Calculated properties

| Compound | Symmetry | Functional | Theoretical bandgap energy [eV] | observed |
|---|---|---|---|---|
| tetragonal In2N4SnZn | I-42m | hybrid DFT (HSE06) | 0.80 | - |
| La2InBi4 | P-4m2 | r²SCAN+rVV10 | 0.00 | - |
| tetragonal AlIn4Zr5 | P4/m | DFT (r2SCAN) | 0.00 | - |
| monoclinic As3SbSi2Zn2 | C2 | hybrid DFT (HSE06) | 1.39 | - |
| wurtzite TeZn | P63mc | hybrid DFT (HSE06) | 2.18 | TeZn (P63mc): band gap = 2.3 eV (nanostructure, micro-photoluminescence of single nanowires at room temperature) |
| InAlS3 | P61 | hybrid DFT (HSE06) | 3.44 | - |
| pyrochlore La2O7Zr2 | - | an optimally tuned hybrid with spin-orbit coupling | 6.19 | - |
| (NO2)TaF6 | Cmmm | hybrid DFT (HSE06) | 6.06 | - |
| monoclinic AgCuSe2 | P21/c | r²SCAN+rVV10 | 0.19 | - |
| trigonal In4S9Sb2 | P-3c1 | hybrid DFT (HSE06) | 1.45 | - |
| calcio-olivine (Ca2O4Si) | - | r²SCAN+rVV10 | 4.73 | - |
| orthorhombic BHf2N | Cmcm | rev-vdW-DF2 | 0.00 | - |